First-principles data

CuAlF4 [P-43m], at p = 4 GPa by HSE => theoretical E_gap 2.81 eV
OsB2 [Pmmn], on the lattice of FeB2 by GGA-PBEsol => theoretical E_gap 0.00 eV [experiment: unstrained OsB2 (orthorhombic, Pmmn): band gap 0 eV (metallic, no gap)]
Cs3Na3As2 [P3m1] by PBE0 => theoretical E_gap 0.86 eV
InGa6N4As3 [R3m], under biaxial strain of -0.5% in the (0001) plane by HSE => theoretical E_gap 0.00 eV
VHf3S4Te4 [P3m1] by GGA-PBEsol => theoretical E_gap 0.00 eV
C2N2Se3 [Pnma] by HSE06+D3(BJ) => theoretical E_gap 2.95 eV
C5H5NO3S [P21/c] by r²SCAN+rVV10 => theoretical E_gap 3.11 eV
Zr3Ti3Sn2Ge [P-62m] by HSE => theoretical E_gap 0.00 eV
AuSn2Te3 [Immm] by LDA => theoretical E_gap 0.00 eV
MgLuCu2 [Cmcm] by HSE => theoretical E_gap 0.00 eV
Ti5Co2 [C2/c], at p = 15 GPa by HSEsol => theoretical E_gap 0.00 eV
Y2ScIrAl3Sn2 [Amm2] by vdW-DF => theoretical E_gap 0.00 eV
Ba2HfGeO6 [P4/mmm] by HSE12s => theoretical E_gap 5.08 eV
TaTi2C [Cmmm], on the lattice of HfTi2C by GGA-PBEsol => theoretical E_gap 0.00 eV
BaSrO2 [P-6m2], +1% uniaxial strain along [11-20] by HSE06@PBE => theoretical E_gap 4.29 eV
Si2HCl5 [P21/c], +3.6% uniaxial strain along [001], other dimensions held by HSE06+D3 => theoretical E_gap 6.16 eV
ordered GeTe0.5S1.5 [C2], ε_[010] = -0.5%, uniaxial by revTPSS => theoretical E_gap 1.30 eV
InGa2Al3P6 [R3], on the lattice of InGa2Al3As6 by HSE => theoretical E_gap 1.99 eV
AsCl5 (arsenic pentachloride) [P6_3/mmc], constrained to the SbCl5 lattice by rev-vdW-DF2 => theoretical E_gap 0.94 eV
ordered Hg0.5Zn0.5SnSb2 [Fmm2] by GAM => theoretical E_gap 0.00 eV
MnNiV2O7 [C2], under uniaxial strain of -4.5% in the [001] direction, other dimensions fixed by r²SCAN+rVV10 (remark: not the ground state) => theoretical E_gap 0.74 eV
C14H8O2 [P2_1/c] by HSE12 => theoretical E_gap 3.76 eV
ordered MgS0.5Te0.5 [P-4m2] by GGA-PBEsol => theoretical E_gap 1.59 eV
ordered Zr0.5Ti0.5SnSe [P4mm], at p = 4 GPa by PBEsol+DMFT => theoretical E_gap 0.00 eV
La4NiPt3Sn2 [Cm], +2% biaxial strain in the (010) plane, other dimensions held by v2-sregTM => theoretical E_gap 0.00 eV
Mg2Al3GaTe8 [C2] by HSE => theoretical E_gap 2.45 eV
Sc2Cu2Ga [P4/mbm] by GGA-PBEsol => theoretical E_gap 0.00 eV
Mg2PtO4 [Cmmm] by PBE0-1/3 => theoretical E_gap 5.35 eV
Ga7P5Sb2 [R3m], under biaxial strain of +1.5% in the (10-10) plane by HSE => theoretical E_gap 0.24 eV
GdCoIn5 [P4/mmm] by r²SCAN => theoretical E_gap 0.00 eV
Ga4AlBN6 [P3m1] by evGW@r²SCAN => theoretical E_gap 4.15 eV
SnPtS2Te2 [Imm2], ε_[010] = -1%, uniaxial by r²SCAN => theoretical E_gap 0.00 eV